First-principles data

## Yb-Au-Hg compound YbAuHg (space group P-62m, No. 189)
the Hubbard-I limit (on PBEsol, with multiplets scaled to measurement) results
Hubbard-I f-ion valence: 2